Calculated properties

[rev-vdW-DF2] ZrSc2Te4 (space group C2/m): volume per atom = 27.9 Å³/atom
[r2SCAN+rVV10] In2MgS4 (space group Fd-3m): net spin moment = 0.00 μ_B/atom
[DD-r2SCANH with spin-orbit coupling] Ga6Ca5O14 (space group Cmc2_1): DD-r²SCANH direct–fundamental gap difference Eg,dir − Eg = 0.00 eV
[r2SCAN] In5Pt11(210) surface (space group P2/m): WF = 4.89 eV
[r2SCAN] WTaB2 (space group Amm2): incompressibility = 330 GPa; vs experimental value: Ta0.5W0.5B (alloy, Cmcm): bulk modulus = 337 GPa (radial X-ray diffraction in a diamond-anvil cell)
[r2SCAN+U] CoSn2O5 (space group Cmcm): modulus of rigidity (G) = 62.3 GPa, E = 166 GPa
[r2SCAN] elpasolite ScKCs2Cl6 (space group Fm-3m): net spin moment = 0.00 μ_B/atom
[r2SCAN] TaFeMn2O6 (space group Pc): calculated E_gap = 0.81 eV
[r2SCAN] Al2TeSe2 (space group Cc): calculated E_gap = 1.59 eV
[r2SCAN] Cs2Li2GeO4 (space group P-1): modulus of rigidity (G) = 20 GPa, E = 52 GPa
[r2SCAN+rVV10] pyrite-type PbO2: formation energy = -1.01 eV/atom; vs experimental value: PbO2 (P42/mnm): formation enthalpy = -66 kcal/mol (298 K)
[r2SCAN] Al4ZnAs4Se (space group Pmn2_1): modulus of rigidity (G) = 41 GPa, E = 105 GPa